{"compound": "Au3Ni2Ti3", "space_group": "P-62m, no. 189", "system": "Ta on the Ti site, 1 in every 9 substituted", "method": "r2SCAN", "lattice parameter a [Å]": 6.769, "lattice constant c [Å]": 3.076, "⟨dNN⟩ (dopant site, 12-fold coordination) [Å]": 2.825, "ΔV/V (per-atom volumes) [%]": 0.489}
{"compound": "Ba3MoO6", "space_group": "C2/m, no. 12", "system": "Lu on the Ba site (6-fold site), 1 in every 12 substituted", "method": "r2SCAN", "lattice parameter a [Å]": 10.56, "b-axis length [Å]": 6.094, "lattice constant c [Å]": 6.156, "⟨dNN⟩ (dopant site, 6-fold coordination) [Å]": 2.241, "ΔV/V (per-atom volumes) [%]": -2.784}
{"compound": "C4MoTa4V", "space_group": "P-1, no. 2", "system": "W on the Ta site (site 2 of 2), 1 in every 12 substituted", "method": "r2SCAN", "lattice parameter a [Å]": 3.091, "b-axis length [Å]": 5.366, "lattice constant c [Å]": 7.505, "ΔV/V (per-atom volumes) [%]": -0.598}
{"compound": "Bi4O12Si3", "space_group": "I-43d, no. 220", "system": "Pt on the Bi site, 1 in every 8 substituted", "method": "HSE06", "lattice parameter a [Å]": 10.28, "⟨dNN⟩ (dopant site, 3-fold coordination) [Å]": 2.017, "ΔV/V (per-atom volumes) [%]": -2.325}
{"compound": "Nb2ReS8Ta", "space_group": "Imm2, no. 44", "method": "r²SCAN+rVV10", "lattice parameter a [Å]": 3.271, "b-axis length [Å]": 24.33, "lattice constant c [Å]": 5.665}
{"compound": "As2Ta", "space_group": "C2/m, no. 12", "method": "r2SCAN", "lattice parameter a [Å]": 9.365, "b-axis length [Å]": 3.418, "lattice constant c [Å]": 7.799, "density [g/cc]": 10.14, "mean nearest-neighbour (NN) spacing [Å]": 2.601, "cell angle beta (conventional cell) [deg]": 119.8, "measured": "a = 9.329, b = 3.385, c = 7.753 Å (powder XRD, on the paper's own axes), density 10.34 g/cm³ (NbAs2 type, X-ray density, X-ray diffraction)"}
{"compound": "Al4Ca", "space_group": "I4/mmm, no. 139", "method": "r2SCAN", "lattice parameter a [Å]": 4.331, "lattice constant c [Å]": 11.20, "density [g/cc]": 2.340, "mean nearest-neighbour (NN) spacing [Å]": 2.742, "shortest interatomic distance [Å]": 2.549, "measured": "a = 4.353, c = 11.07 Å (D1_3); Al4Ca (phase not stated): density 2.33 g/cm³ (X-ray density)"}
{"compound": "Fe3Ni2Pt4", "space_group": "C2/m, no. 12", "method": "r2SCAN", "lattice parameter a [Å]": 8.295, "b-axis length [Å]": 3.831, "lattice constant c [Å]": 7.952, "density [g/cc]": 14.67, "mean nearest-neighbour (NN) spacing [Å]": 2.586, "cell angle beta (conventional cell) [deg]": 107.3}